Computed values

[DFT (r2SCAN)] ordered Hf₀.₅Zr₁.₅Zn (No. 123): bulk modulus B = 106 GPa
[DFT (r2SCAN)] Co₂Ni₆Rh (No. 12): C11 = 349 GPa, C12 = 181 GPa, C13 = 122 GPa, C22 = 289 GPa, C23 = 206 GPa, C33 = 336 GPa
[r²SCAN+rVV10] NH₄CuPO₄·H₂O (No. 14): volume = 8.4 Å³ per atom [measured: CuPH6NO5 (Pmn21): volume = 8.38 Å³/atom (diffraction)]
[DFT (r2SCAN)] Ca₃Hf₂ZrP₆ (No. 12): volume-normalized absorption cross section of a small nanosphere in water (400–700 nm) = 17 μm²/μm³, volume-normalized absorption cross section of a small nanosphere in water (700–1350 nm) = 3.6 μm²/μm³
[DFT (r2SCAN)] NiPtCuZn (No. 216): imaginary part of the dielectric constant due to interband transitions at 0.5 eV = 27, imaginary part of the dielectric constant due to interband transitions at 0.75 eV = 42, imaginary part of the dielectric constant due to interband transitions at 1 eV = 37, imaginary part of the dielectric constant due to interband transitions at 1.25 eV = 31, imaginary part of the dielectric constant due to interband transitions at 1.5 eV = 26, imaginary part of the dielectric constant due to interband transitions at 2 eV = 22
[r²SCAN+U] Ba8Y4CuW3O24 (I4/mmm): 5p orbital population per Ba atom (occupied states) = 5.9, DOS-weighted average of E − E_VBM over occupied Ba 5p states = -12.21 eV, 4d orbital population per Y atom (occupied states) = 1.3, DOS-weighted average of E − E_VBM over occupied Y 4d states = -3.71 eV, 3d orbital population per Cu atom (occupied states) = 9.2, DOS-weighted average of E − E_VBM over occupied Cu 3d states = -3.38 eV
[DFT (r2SCAN)] Hf₂ZrGa₄ (No. 139): volume = 18.3 Å³ per atom
[DFT (r2SCAN)] Sn7GeO16 (Immm): avg. Bader vol. (Sn) = 9.8 Å^3, avg. Bader vol. (Ge) = 6.5 Å^3, avg. Bader vol. (O) = 12.9 Å^3
[DFT (r2SCAN)] Y₂ScCu₄Ge₄ (No. 71): enthalpy of formation = -0.65 eV/atom
[r²SCAN+U] MgIn2VO6 (P1): enthalpy of formation = -2.28 eV/atom
[r²SCAN+rVV10] BaYPdSe3 (P21/m): D(EF) = 0.23 per eV per atom
[r²SCAN+U] lanthanum manganite (No. 127): Mn–O nearest-neighbor distance = 1.98 Å, La–O nearest-neighbor distance = 2.53 Å